According to VASP (PBEsol with hybrid band edges), ZnTe–MgTe mixed crystal with 45% MgTe and Li impurities at a density of 10^18 cm⁻³ (growth conditions: 500 °C, anion share 1) has a log₁₀ of the hole density in cm⁻³ of 15.00, a base-10 logarithm of the compensating charge per cubic centimeter of 17.64 and a dopant chemical potential relative to saturation of -0.215 eV.
According to our DFT code (PBEsol), InP: the InP(110) surface with 2 O and 4 H added, and 1 P removed, structure 8cd503 has a net change in energy since the start of 0.10 eV.
According to r2SCAN, Ba2N (R-3m, no. 166) (non-spin-polarized) has a formation energy per atom of -0.59 eV/atom.
At the r2SCAN level, ErRhGa (Pnma) shows a D_calc of 10.27 g/cm^3, a decomposition energy (negative if stable) of -52 meV atom⁻¹ and a total DOS at the Fermi energy of 0.52 per eV per atom.
At the HSE06+D3 level, CsNaO (P4/nmm, no. 129) shows a net magnetization of 0.00 Bohr magnetons per atom.
At the r2SCAN level, Na3LiMo2O8 (C2/c, no. 15) shows a D_calc of 3.61 g/cm^3, a decomposition energy (negative if stable) of 17 meV atom⁻¹ and an atomisation energy per atom of 5.01 eV/atom.
At the PBE level, BaMo4P4 (Cmmm, no. 65) shows a net magnetization of 0.00 Bohr magnetons per atom.
At the VASP (LDA) level, Si:P (20 nm, 1×10²¹ cm⁻³) on Si:Ga (1×10¹⁸ cm⁻³) annealed 0.003 s at 1250 °C shows a drive-in distance of 10.9 nm, a sheet resistance (Rsh) of 195 Ω/sq, a slope of the dopant profile at the junction of 1.13 nm/decade and an active dopant conc. (surface) of 44.4 10¹⁹ cm⁻³.
At the r2SCAN level, a (0001)-oriented surface of KScCu2Sn2 (R-3m, no. 166) (same facet, different termination) shows an E_surf of 0.44 J m-2.
According to r2SCAN, Ca2BeH6 (Fm-3m) has a net magnetization of 0.00 Bohr magnetons per atom.
At the r2SCAN+rVV10 level, a (010)-oriented surface of Ba2InSbSe5 (Cmc2_1, no. 36) shows an E_surf of 0.61 J m-2.
According to G₀W₀@r2SCAN, stishovite (SiO2) has a computed QP gap at the G0W0 level of 9.22 eV. Measurements on it find an optical gap of 8.75 eV (single crystal, 290 K, optical absorption threshold).
According to r2SCAN+rVV10, a (103)-oriented surface of LaNi2Si2 (I4/mmm, no. 139) (non-spin-polarized) has an E_surf of 1.48 J m-2.
According to r2SCAN, CsTh2ZrAs4 (R-3m) has a net magnetization of 0.00 Bohr magnetons per atom.
According to PBEsol interface line-up with HSE06 oxide band edges, HfN/HfO2 (2.5 nm)/SiO2 (0.5 nm) gate stack with 3 C in the oxygen plane, 2 W in the contact plane and 1 C in the second plane has a WF_eff of 4.44 eV.
At the r2SCAN level, Zr2TlN MAX phase shows a net magnetization of 0.00 Bohr magnetons per atom.
According to PBE with harmonic transition-state theory and trapping, hydrogen in copper with 2 ppm of calcium at 150°C has a log10 of the effective diffusion coefficient in m² s⁻¹ of -10.59 and a base-10 logarithm of the permeability coefficient in mol/(m s Pa^½) of -16.38.
According to VASP (vdW-DF2), CH3Cl has a crystal lattice energy of 39.9 kJ mol⁻¹, a Vm of 37.5 cm³/mol and a D_calc of 1.35 g/cm^3.
According to HSE06 with spin-orbit coupling, MoB2P4 (P6_3/mmc, no. 194) has an Eg,dir − Eg (HSE06+SOC) of 0.38 eV and a HSE06 energy gap without minus with spin-orbit interaction of 0.09 eV.
At the r2SCAN+rVV10 level, the (100) surface of Fe2PdAs2Se4 (P21/c) (no spin) shows an E_surf of 0.67 J m-2.
At the r2SCAN+rVV10 level, TlPb2Cl2F5 (C2/m, no. 12) shows a computed Eg (direct) of 2.72 eV.
At the r2SCAN+rVV10 level, hexagonal Be3N2 shows a D_calc of 2.71 g/cm^3, a decomposition energy (negative if stable) of 31 meV atom⁻¹ and an atomisation energy per atom of 5.48 eV/atom. In experiments on it, the density is 2.71 g/cm³ (β, hexagonal, theoretical (X-ray) density).
At the r2SCAN level, KPbBiF6 (P-6) shows a formation energy per atom of -2.71 eV/atom.
According to PET-MAD (on structures that it relaxed, not DFT), the (102) surface of LiLaSb2 (P4/nmm) has an energy barrier for dissociating gaseous NH3 on the surface from a machine learning force field (MLFF), with structures optimised by the same model of 0.00 eV and an energy barrier for NH3(ads) dissociation from a machine learning force field (MLFF), with structures optimised by the same model of 0.84 eV.